Formula, Space group, System, Theory, Remark, Result, experimental value
ordered KLi2Sb0.5As0.5, Pmm2, "+2.25% biaxial strain in the (001) plane, other dimensions held", r2SCAN, -, "median energy of the optical transitions 3.889 eV; energy relative to the unstrained cell 3.402 meV/atom; mean in-plane stress, positive in tension 1.156 GPa", -
V2Pt6B, Fm-3m, -, GAM, -, volume 14.8 Å³/atom, -
Mn4FePtPd4, P4mm, -, MACE-MPA-0 (machine-learned potential), not the ground state; doubtful: it relaxed to a cell whose proportions differ from the given one's by over 8%, elastic constant C44 89.25 GPa; Poisson's ratio (Hill average) 0.386; longitudinal speed of sound in a polycrystal 4.300 km/s; transverse speed of sound in a polycrystal 1.851 km/s; elastic Debye temperature 252.8 K, -
SbN2F5, Immm, -, LDA, -, calculated smallest direct gap 4.233 eV, -
NiPd5Si3, I-4m2, -1.5% uniaxial strain along [100], r2SCAN+rVV10, -, "density of states within about 0.2 eV of the Fermi level 0.497 states/eV per atom; energy relative to the unstrained cell 1.367 meV/atom; uniaxial stress, positive in tension -0.416 GPa", -
LaCu2BiO2S2, Cmm2, -, M05, -, calculated smallest direct gap 3.119 eV; median energy of the optical transitions 7.540 eV, -
SiBr4 (tetrabromosilane), I-43m, at 0.5 GPa, rev-vdW-DF2, -, hole mass (harmonic mean over directions) 1.357 m_e, -
Ba2Bi2O5, P21/c, at 4.5 GPa, r2SCAN, -, lattice constant a 7.185 Å; lattice constant b 7.503 Å; lattice constant c 5.918 Å; density 8.173 g/cm³; mean distance to the nearest neighbour 2.195 Å; shortest distance from O to its first shell of neighbours 2.064 Å, "Ba2Bi2O5 (P21/c): a = 7.341, b = 7.579, c = 6.072 Å (synchrotron X-ray and neutron powder diffraction, on the paper's own axes)"
triclinic silver dimolybdate, -, -, PBEsol, -, volume 13.4 Å³/atom, volume 13.37 Å³/atom (diffraction)
monoclinic CBr4, C2/c, at 6 GPa, r2SCAN+D3(BJ), without LO-TO splitting, highest zone-center phonon 673 cm-1, -
Re3Ge, I4/mmm, -, optB88-vdW, doubtful: it includes the strain energy of another functional's geometry, formation energy 0.48 eV/atom, -
MoMnCrO6, P312, -, HSE06, not the ground state, calculated band gap 0.00 eV, -
TiCoSi, Pnma, -, PBEsol, -, density of states within about 0.4 eV of the Fermi level 0.766 states/eV per atom, -
HT-TiPtGe, -, +3% shear strain between [001] and [100], PBEsol, -, energy relative to the unstrained cell 3.843 meV/atom; shear stress 2.672 GPa, -
RuIr3O8, Immm, -3% biaxial strain in the (100) plane, vdW-DF, -, volume 10.7 Å³/atom, -
MgCuSTe, P4/mmm, at 4.5 GPa, MS-B86bl, -, density of states within about 0.2 eV of the Fermi level 0.387 states/eV per atom; mean Fermi velocity 5.507 10⁵ m/s, -
Sc3Rh2Ag3, P-62m, -, r2SCAN, -, volume 18.2 Å³/atom, -
BaAu2Al2, P4/nmm, -, LDA, -, calculated band gap 0.00 eV, -
Sc3Ir2Zn, P4/mmm, -, LDA (VWN)+SOC, -, density of states within about 0.2 eV of the Fermi level 0.408 states/eV per atom, -
ordered PbS0.75Te0.25, C2/c, -, PBEsol, doubtful, hole mass (harmonic mean over directions) 0.112 m_e, -
CrAs2 (chromium diarsenide), P-6m2, -, PBEsol, without LO-TO splitting, highest zone-center phonon 349 cm-1, -
Ca2ZnO3, Immm, -, PBEsol, -, lowest optical phonon at the zone centre (negative if imaginary) -119.8 cm⁻¹; mean electronic relative permittivity 4.376; long-wavelength refractive index (mean over directions) 2.092, -
PdNb2S6, C2/m, +2.4% biaxial strain in the (010) plane, vdW-DF2, -, volume 22.8 Å³/atom, -
LaIrIn2, Cmcm, -, PBEsol, -, volume 23.7 Å³/atom, -